{"formula": "ZnCdAl2As2O2", "sg": "P2_1, #4", "xc": "BLYP", "hole mass (harmonic mean over directions) [m_e]": 0.626}
{"formula": "Ag2CdSnSTe3", "sg": "Cm, #8", "case": "-2% uniaxial strain along [010]", "xc": "DFT-r2SCAN", "energy relative to the unstrained cell [meV/atom]": 1.629, "uniaxial stress, positive in tension [GPa]": -0.829}
{"formula": "Zr4CSb2P", "sg": "P-3m1, #164", "xc": "rVV10", "formation energy [eV per atom]": -0.84}
{"formula": "4H-SnS2", "case": "+1.8% shear strain between [0001] and [1-100]", "expt.": "unstrained SnS2 (P-3m1): smallest direct gap = 2.88 eV (optical measurement)", "xc": "evGW0@r2SCAN", "theoretical smallest direct gap [eV]": 2.904}